DFT results

Crystal & Space group & Case & Functional & Remark & Result & expt. \\
\hline
LaV2O6 & C2/m & +3% biaxial strain in the (010) plane, other dimensions held & PBEsol & - & maximum local spin moment 0.357 μB; strain energy 6.234 meV per atom; avg. in-plane stress (+ = tension) 2.416 GPa & - \\
MnSnCl$_{6}$ & P312, No. 149 & using the MgSnCl$_{6}$ cell parameters & WC & - & maximum local spin moment 4.236 μB & - \\
Tl2MnSiTe4 & I-42m & - & rSCAN & - & maximum local spin moment 4.274 μB & - \\
InCuFe$_{2}$Se$_{4}$ & I-42m, No. 121 & - & HSE06 & - & maximum local spin moment 3.408 μB & - \\
VO$_{2}$ & Cmcm, No. 63 & +2.25% equibiaxial strain in (001), other strain components zero & HSE06 & - & maximum local spin moment 1.832 μB & - \\
Sr$_{2}$CaCoS$_{6}$ & P2$_{1}$/c, No. 14 & FM & HSE06 & - & maximum local spin moment 0.212 μB & - \\
Na$_{2}$VS$_{2}$F & C2/m, No. 12 & applied [010]–[100] shear of +1.12% & HSE06 & doubtful: the result may have an error that comes from the set-up or the analysis & maximum local spin moment 1.819 μB & - \\
TaWV2S8 & Pmm2 & spins alternating (010) planes & HSE06+D3(BJ) & - & maximum local spin moment 1.509 μB & - \\
CsKUBr$_{6}$ & F-43m, No. 216 & - & PBEsol+SOC & - & maximum local spin moment 1.658 μB; largest single-atom μ$_{orb}$ (magnitude) 3.254 μB & - \\
MnSO$_{4}$ & Cmcm, No. 63 & - & PBEsol & - & maximum local spin moment 4.082 μB & ordered moment 4.8 μB (orthorhombic, for Mn, 4.2 K) \\
alpha-NiMoO$_{4}$ & - & biaxially strained by +2.4% in the (100) plane & PBEsol & - & maximum local spin moment 1.526 μB; strain energy 9.271 meV per atom; avg. in-plane stress (+ = tension) 5.098 GPa & unstrained NiMoO4 (C2/m): ordered moment 1.45 μB (for Ni, 1.5 K, neutron powder diffraction) \\
NpF$_{3}$ & P6$_{3}$/mmc, No. 194 & - & r2SCAN & - & maximum local spin moment 3.965 μB & - \\
Ba$_{2}$Fe$_{2}$O$_{5}$ & P4/mmm, No. 123 & spin-parallel state & PBEsol & - & maximum local spin moment 2.863 μB; density of states within about 0.4 eV of the Fermi energy 0.458 states/eV per atom; spin polarization near E$_{F}$ -27.46 % & BaFeO2.5 (monoclinic vacancy-ordered perovskite, P21/c): ordered moment 3.8 μB (for Fe, 300 K, neutron powder diffraction) \\
SrCr2O5 & P21/m & - & TASK & - & maximum local spin moment 2.135 μB & - \\
NpO$_{2}$ & Fm-3m, No. 225 & - & HSEsol & - & maximum local spin moment 2.684 μB & - \\
Mn$_{3}$HgS$_{4}$ & Pmm2, No. 25 & - & SCAN & not the ground state & maximum local spin moment 4.473 μB & - \\